Simulation summary

Compound, Symmetry, Method, Result, lab value
NiSi, #123, PBEsol, density 6.534 g/cm³; mean distance to the nearest neighbour 2.429 Å; lattice constant a 2.829 Å; lattice constant c 2.756 Å; mean distance from the Ni site to its 7 nearest neighbours 2.429 Å, "NiSi (B31 (MnP type), Pnma): density 5.86 g/cm³"
Heusler AlTaRu2, #225, PBE, density 11.52 g/cm³; mean distance to the nearest neighbour 2.677 Å; lattice constant a 6.183 Å; mean distance from the Al site to its 8 nearest neighbours 2.677 Å, a = 6.13 Å (powder X-ray diffraction)
InAl3O6, Cm, PBE, density 4.527 g/cm³; mean distance to the nearest neighbour 1.854 Å; lattice constant a 12.12 Å; lattice constant b 3.029 Å; lattice constant c 6.037 Å; β of the conventional cell 105.1 °, -
Nb, #225, PBE, density 8.257 g/cm³; mean distance to the nearest neighbour 2.978 Å; lattice constant a 4.212 Å; mean distance from the Nb site to its 12 nearest neighbours 2.978 Å, "Nb (bc cubic, Im-3m): density 8.57 g/cm³ (293 K)"